{"formula": "SiGe", "sg": "#187", "case": "at 1.5 GPa", "xc": "DFT-PBE", "relative volume variation [%]": -1.900}
{"formula": "Cd2SSe", "sg": "#8", "xc": "HSE06@PBE", "theoretical smallest direct gap [eV]": 1.667}
{"formula": "Co2NiCu", "sg": "Cm", "xc": "EAM (force field)", "Voigt–Reuss–Hill shear modulus [GPa]": 67.38, "E_Hill [GPa]": 177.9, "νH": 0.320, "longitudinal wave velocity of the polycrystalline aggregate [km s⁻¹]": 5.366, "vt (polycrystal) [km s⁻¹]": 2.759, "θD from elastic constants [K]": 410.4}
{"formula": "MnZnSe2", "sg": "Cm", "xc": "DFT-PBEsol", "formation energy from the elements [eV per atom]": -0.45}
{"formula": "In2AlGaSb3As", "sg": "#8", "xc": "DFT-r2SCAN", "remark": "without LO-TO splitting", "top zone-centre optical mode [cm^-1]": 325}
{"formula": "ZrTiSe4", "sg": "#10", "case": "-1.2% biaxial strain in the (100) plane", "xc": "r2SCAN+D3(BJ)", "remark": "doubtful", "N(E) within ~0.2 eV of EF [states/eV per atom]": 0.094}
{"formula": "HfTi2SiO8", "sg": "#47", "case": "at 5 GPa", "xc": "LAK", "hole eff. mass (directional harmonic avg.) [m_0]": 2.269}
{"formula": "Sn3SiSe8", "sg": "#12", "case": "on the lattice of Ti3SiSe8", "xc": "DFT (LDA)", "theoretical E_gap [eV]": 0.00}
{"formula": "LaSbTe4", "sg": "#187", "xc": "PBE+D3(BJ)", "formation energy from the elements [eV per atom]": -0.42}
{"formula": "Ga4C3", "sg": "#166", "xc": "DFT-r2SCAN", "remark": "doubtful: it includes the strain energy of another functional's geometry", "formation energy from the elements [eV per atom]": 0.42}
{"formula": "ScAuSi", "sg": "#187", "case": "-0.5% biaxial strain in the (0001) plane", "xc": "SCAN", "remark": "doubtful: the average over energy may be far from the value at the Fermi level itself, and can even change the other way", "N(E) within ~0.2 eV of EF [states/eV per atom]": 0.251}
{"formula": "Cd2SbBr", "sg": "P3m1", "xc": "SevenNet-0 (machine-learned potential)", "softest optical mode frequency at q = 0 (negative if unstable) [cm^-1]": 31.07}
{"formula": "Ti11VO24", "sg": "#25", "xc": "DFT-PBE", "max. atomic spin moment ms [Bohr magnetons]": 0.618}
{"formula": "rock-salt VN", "sg": "Fm-3m", "xc": "DFT-PBE", "mean atomic volume [Å³/atom]": 8.7, "lab value": "volume 8.79 Å³/atom (diffraction)"}
{"formula": "cesium lead iodide", "sg": "#140", "case": "+3.6% uniaxial strain along [100], other dimensions held", "xc": "DFT-PBEsol", "mean NN distance [Å]": 3.333, "min. I–1NN distance [Å]": 3.173, "longest center-to-vertex distance in the I coordination polyhedron [Å]": 3.196}
{"formula": "In2GaAlO6", "sg": "R3", "case": "-4.5% biaxial strain in the (0001) plane", "xc": "DFT-PBEsol", "mean atomic volume [Å³/atom]": 10.1}
{"formula": "ZrSi2N4", "sg": "#9", "xc": "SevenNet-l3i5 (machine-learned potential)", "mean atomic volume [Å³/atom]": 11.1}
{"formula": "Hf2Ta3C5", "sg": "#166", "case": "+0.5% uniaxial strain along [1-100]", "xc": "revTPSS", "theoretical E_gap [eV]": 0.00}
{"formula": "Ti5NbN6", "sg": "#12", "case": "+1.5% biaxial strain in the (001) plane", "xc": "DFT-PBEsol", "N(E) within ~0.4 eV of EF [states/eV per atom]": 0.426, "strain energy per atom [meV per atom]": 8.208, "average in-plane normal stress (+ tensile, − compressive) [GPa]": 8.972}
{"formula": "Tl3Br2I", "sg": "#187", "case": "-0.5% uniaxial strain along [0001]", "xc": "AM05", "ε∞ (isotropic average)": 5.477, "n∞ (orientational average)": 2.340}
{"formula": "CoNi2Cu", "sg": "#187", "xc": "DFT-PBE", "N(E) within ~0.2 eV of EF [states/eV per atom]": 1.214, "Fermi velocity averaged over the Fermi surface [10⁵ m/s]": 2.771, "spin polarisation near the Fermi level [%]": -71.09, "max. atomic spin moment ms [Bohr magnetons]": 1.740}
{"formula": "cesium calcium hydride", "sg": "#221", "xc": "r2SCAN+D4", "εs": 8.3}
{"formula": "Ba3HgMnO6", "sg": "#167", "xc": "PBE+U", "formation energy from the elements [eV per atom]": -2.36}
{"formula": "epsilon-dititanium nitride", "sg": "#136", "case": "+1.5% uniaxial strain along [100]", "xc": "GFN1-xTB (tight binding)", "remark": "without LO-TO splitting", "top zone-centre optical mode [cm^-1]": 357}
{"formula": "MoSTe", "sg": "#160", "case": "-2.4% biaxial strain in the (0001) plane, other dimensions held", "xc": "optB88-vdW", "softest optical mode frequency at q = 0 (negative if unstable) [cm^-1]": 160.4}
{"formula": "ZrTiNb2N4", "sg": "#160", "xc": "optB86b-vdW", "remark": "doubtful: it includes the strain energy of another functional's geometry", "formation energy from the elements [eV per atom]": -1.58}
{"formula": "LiPt2Sn", "sg": "#194", "case": "-0.75% biaxial strain in the (0001) plane", "xc": "DFT-r2SCAN", "mean atomic volume [Å³/atom]": 17.5}
{"formula": "CaMg2Bi2", "sg": "P-3m1", "case": "-0.5% uniaxial strain along [1-100]", "xc": "GW (G0W0 from PBEsol)", "theoretical smallest direct gap [eV]": 1.056}
{"formula": "Pd2SeTe", "case": "atomically thin sheet, on the lattice of Ni2SeTe", "xc": "DFT-HSE06", "theoretical E_gap [eV]": 0.00}
{"formula": "Nd2Co15Ga2", "sg": "#166", "xc": "DFT-PBE", "remark": "4f levels left out", "theoretical E_CBM − E_VBM over the mesh k-points only (may exceed the true Eg, taken as 0 if below 0.1 eV) [eV]": 0.00}
{"formula": "W4S5Se3", "sg": "#6", "case": "Pm order with 18% unlike pairs", "xc": "PET-OMAD-S+D3(BJ) (machine-learned potential)", "energy per atom referenced to the Pm-ordered phase with 25% unlike pairs [meV per atom]": 3.315}
{"formula": "yttrium niobate", "sg": "#115", "xc": "DFT-PBE", "remark": "doubtful", "electron band mass [m_0]": 0.63}